Computed values

Cu6CoPt [#123]; PET-OMat-S (machine-learned potential); volume per atom: 12.2 Å³ per atom
wurtzite gallium monophosphide, under an applied pressure of 6 GPa; DFT-PBEsol; volume per atom: 18.9 Å³ per atom; vs experiment: GaP (F-43m) at ambient pressure: volume = 20.24 Å³/atom (diffraction)
Sn2Pb3SeTe4 [#8]; PET-OMat-S (machine-learned potential); volume per atom: 33.3 Å³ per atom
Cu3IrTa4 [#47], +2.25% strain applied along the [010] axis; hybrid DFT (HSE06); volume per atom: 15.2 Å³ per atom
TaW3B4 [#38]; DFT (r2SCAN); volume per atom: 10.6 Å³ per atom
Nb11W [Cmmm]; DFT-PBEsol; volume per atom: 17.3 Å³ per atom
Ge6SiC [#156], under biaxial strain of -1.2% in the (0001) plane; DFT (r2SCAN); volume per atom: 19.4 Å³ per atom
HfTiAu8Zn6 [Cmmm], +1.2% uniaxial strain along [100]; MACE-MPA-0 (machine-learned potential); volume per atom: 16.7 Å³ per atom